DFT results

| formula | space group | case | method | remark | result | measured |
|---|---|---|---|---|---|---|
| HfPt6Al | Amm2, orthorhombic | - | MACE-MPA-0 (machine-learned potential) | without LO-TO splitting | maximum zone-center phonon frequency (no LO-TO splitting) 227 1/cm | - |
| NdPd2Sn2 | I4/mmm, tetragonal | - | mBEEF | - | ΔH_f -0.8 eV atom⁻¹ | - |
| CdHfF6 | P4/mmm | -1.5% biaxial strain in the (001) plane | GGA-PBEsol | - | optical constant n at 193 nm 1.623; imaginary part of the refractive index at 193 nm 0.207 | - |
| 1T-vanadium(IV) sulfide | P-3m1, trigonal | at 6 GPa | r2SCAN+D3(BJ) | - | atomic volume 15 Å3/atom | - |
| PtLi8 | I4/mmm, tetragonal | - | GGA-PBEsol | - | density of electronic states g(E) within roughly 0.2 eV on either side of the Fermi level 0.398 states/eV per atom | - |
| Sc4RuCu2Zn | R-3m, rhombohedral | - | r2SCAN+rVV10 | - | atomic volume 17 Å3/atom | - |
| Hf2VGe2 | P4/mbm, tetragonal | - | r2SCAN+SOC | - | density of electronic states g(E) within roughly 0.2 eV on either side of the Fermi level 0.487 states/eV per atom | - |
| GaSnBi | I4mm, tetragonal | +0.5% biaxial strain in the (100) plane | PET-OMAD-S (machine-learned potential) | - | atomic volume 25 Å3/atom | - |
| Ag2HgSnS2Se2 | Amm2, orthorhombic | - | GGA-PBEsol | - | E − E(Fmm2 ordering) 1.020 meV per atom | - |
| L11 PtCu | R-3m | - | HSE06 hybrid DFT | - | density of electronic states g(E) within roughly 0.2 eV on either side of the Fermi level 0.270 states/eV per atom; avg. Fermi velocity v_F 11.23 10⁵ m/s | - |
| C6H6N2O4S | Cc | - | rVV10 | - | calculated band gap 2.5 eV | - |
| Zr2Co2Sn | P4/mbm, tetragonal | +3% uniaxial strain along [001], other dimensions held | MACE-MPA-0 (machine-learned potential) | - | energy difference ΔE with respect to the unstrained lattice 7.146 meV per atom; uniaxial stress (+ tensile, − compressive) 4.220 GPa | - |
| LuAl2GaN4 | Cmmm, orthorhombic | - | DD-r2SCANH | - | calculated band gap 3.8 eV | - |
| BiN2F5 | Immm, orthorhombic | -1.5% biaxial strain in the (100) plane | GW (G0W0@r2SCAN) | - | calculated band gap 6.6 eV | - |
| B2 plutonium selenide | - | - | MS0 | - | density of electronic states g(E) within roughly 0.2 eV on either side of the Fermi level 1.095 states/eV per atom; avg. Fermi velocity v_F 1.174 10⁵ m/s; spin polarization ratio near the Fermi energy 99.27 %; max. atomic spin moment m_s 5.693 μ_B | - |
| Ge2PN3 | P21, monoclinic | - | M11-L | - | calculated band gap 0.9 eV | - |
| SrPdP | P63/mmc, hexagonal | - | TM | - | density of electronic states g(E) within roughly 0.2 eV on either side of the Fermi level 0.570 states/eV per atom | - |
| Li2MgPbS4 | I-4, tetragonal | - | HSE06 hybrid DFT | - | calculated min. direct gap 2.607 eV | - |
| FeNiP | P-62m, hexagonal | - | WC | - | atomic volume 11 Å3/atom | - |
| GeSnO3 | Pm-3m | - | r2SCAN meta-GGA | - | 50th-percentile optical transition energy 4.873 eV | - |
| ordered Zr0.75Ti0.25S2 | P-43m, cubic | - | LAK | doubtful | reciprocal of the direction-averaged inverse hole effective mass 0.914 m₀ | - |
| Al4N2AsSb | P-4m2 | - | GGA-PBEsol | - | atomic volume 17 Å3/atom | - |
| A15 V3Au | - | +0.5% uniaxial strain along [001] | MS-PBEl | - | atomic volume 14 Å3/atom | unstrained V3Au (Pm-3m): volume = 15.57 Å³/atom (diffraction) |
| Fe5Pt6Pd | Cmmm | - | EAM (force field) | - | atomic volume 13 Å3/atom | - |
| Pb5CdSn2S8 | Cm, monoclinic | on the lattice of Pb5CdSn2Se8 | HSE06 hybrid DFT | - | calculated band gap 1.7 eV | - |
| FeCoGa | P63/mmc, hexagonal | - | r2SCAN meta-GGA | - | density of electronic states g(E) within roughly 0.2 eV on either side of the Fermi level 0.652 states/eV per atom; spin polarization ratio near the Fermi energy -45.69 %; max. atomic spin moment m_s 2.837 μ_B | - |
| AgAuCu3In | P3m1 | - | r2SCAN meta-GGA | - | unit-cell parameter a 4.394 Å; cell parameter along the c axis 5.374 Å; ρ 11.28 g/cm^3; average nearest-neighbor distance 2.660 Å | - |
| PbCdSe2 | I-42d, tetragonal | - | PET-MAD-S 1.6 (machine-learned potential) | doubtful: the cell is unstable against strain in DFT | elastic constant C11 49.75 GPa; elastic constant C12 38.90 GPa; elastic constant C13 36.65 GPa; elastic constant C33 34.71 GPa; elastic constant C44 -1.61 GPa | - |
| Si2C3 | C2/m, monoclinic | +1% uniaxial strain along [100] | GFN1-xTB (tight binding) | doubtful | reciprocal of the direction-averaged inverse hole effective mass 0.820 m₀ | - |
| LaMnTiSi2 | I-4m2, tetragonal | on the lattice of LaMnTiGe2 | GGA-PBEsol | - | average nearest-neighbor distance 2.663 Å; mean distance d_avg of the 5 nearest atoms from the Si site 2.556 Å | - |
| Ag4Sn3Se8 | R-3m, rhombohedral | - | HSE06 hybrid DFT | - | calculated band gap 0.0 eV | - |
| AuH | P63mc, hexagonal | - | GGA-PBEsol | - | density of electronic states g(E) within roughly 0.2 eV on either side of the Fermi level 0.118 states/eV per atom | - |